Computed values

Dy3Fe2Si3 (Cmcm, orthorhombic)
functional: r2SCAN
remark: 4f moments left out
relative gain in the moments on expanding the lattice by 1% in volume: 1.12 %

Ac2PuO6 (Pnnm, orthorhombic)
functional: r2SCAN
remark: the magnetic order is undecided
maximum on-site magnetic moment: 1.97 μ_B
saturation magnetization: 0.13 T
energy change from FM to the most stable non-FM ordering: 0.0 meV per magnetic atom

LaCo3CuC (P6/mmm, hexagonal)
functional: r2SCAN
atomic volume: 12.6 Å^3/atom

K6Co2O5 (P42/mnm)
functional: r2SCAN+rVV10
density ρ: 2.89 g/cm^3
formation energy with respect to competing phases: 14 meV atom⁻¹
atomization energy per atom: 3.66 eV/atom

CaRu2B2 (I4/mmm, tetragonal), treated as non-magnetic
functional: r2SCAN
ΔEf: -0.42 eV/atom

sarcopside-type nickel orthophosphate (P21/c, monoclinic)
functional: r2SCAN+U
density ρ: 4.38 g/cm^3
formation energy with respect to competing phases: -31 meV atom⁻¹

BaAg6As2 (P4/mmm)
functional: r2SCAN
calculated VBM–CBM gap: 0.00 eV

XA-type Fe2CoSi
functional: PBEsol
magnetic moment per atom: 1.22 μB/atom
lab value: saturation moment per atom 1.22 μB (polycrystal, 5 K, SQUID magnetometry at 5 T)

Mn5Ge (Cmmm, orthorhombic)
functional: revTPSS
density ρ: 8.29 g/cm^3
electronic density of states at the Fermi level N(EF): 0.83 per eV per atom

Nb4BeC2 (Cmcm, orthorhombic), (023) slab
functional: r2SCAN
E_vac − EF: 3.82 eV

Chevrel-phase SrMo6Se8
functional: r2SCAN
magnetic moment per atom: 0.00 μB/atom

Ba4Sr3Mg (P4/mmm)
functional: r2SCAN
atomic volume: 57.3 Å^3/atom

Nd2Mn3Cu9As7 (P-6)
functional: r2SCAN+DMFT at 600 K with a fixed double counting, paramagnetic
remark: 4f levels left out; 4f moments left out
calculated paramagnetic-phase band gap from dynamical mean-field theory: 0.0 eV
maximum DMFT instantaneous local moment √⟨m_z²⟩: 3.97 μ_B
maximum persistent local moment μ_loc (one Cartesian component, paramagnetic DMFT): 3.88 μ_B

BaTaO3 (P63/mmc)
functional: r2SCAN
elastic shear modulus: 63 GPa
E: 164 GPa

Na3FeO3 (Cc)
functional: the RPA on the spins' coupling (on r2SCAN+U's orbitals)
FM stabilisation energy in the random-phase approximation (RPA): -121 meV per magnetic atom

NdNiGe2 (Cmcm, orthorhombic)
functional: r2SCAN
ΔEf: -0.79 eV/atom